Computed values

Compound; Symmetry; System; Functional; Result; experiment
chalcopyrite CuAlTe2; -; -; PBE+D3; V/N 27 Å³ per atom; -
Mg4ZrN4; P-43m; -; PBE0@PBE; calculated smallest valence-to-conduction band gap at the same k-point 4.572 eV; -
beta-Ge3N4; P63/m; (0001) plane strained biaxially by +2.4%; DFT (PBEsol); "unit cell dimension a 8.288 Å; c-axis length 3.066 Å; crystallographic density Dx 4.988 g/cm^3; mean nearest-neighbor separation 1.862 Å; minimum first-shell distance around N 1.859 Å; distance from N to its farthest first-shell neighbor 1.889 Å"; "unstrained Ge3N4 (rhombohedral, R-3): density 5.25 g/cm³ (pycnometry); unstrained Ge3N4 (β, P63/m): a = 8.028, c = 3.077 Å"
GaBNAs; R3m; -; PET-MAD-S 1.6 (machine-learned potential); "polycrystalline shear modulus in the Voigt-Reuss-Hill approximation 98.83 GPa; Hill Young's modulus EH 240.7 GPa; elastic stiffness c11 303.6 GPa; elastic stiffness c12 63.77 GPa; elastic stiffness c13 50.81 GPa; elastic stiffness c33 340.9 GPa"; -
Ba3ZrTi2O9; Cmm2; -0.8% biaxial strain in the (100) plane; DFT (PBEsol); V/N 13 Å³ per atom; -
ordered GeS0.25Se0.625Te0.125; Pm; uniaxially strained by +1% along [100]; rev-vdW-DF2; V/N 24 Å³ per atom; -
InN; -; -; PBEsol+D3(BJ); V/N 15 Å³ per atom; volume 15.39 Å³/atom (diffraction)
cubic perovskite CaSnO3; -; under an applied pressure of 1.5 GPa; DFT (PBEsol); average electron effective mass 0.23 m₀; -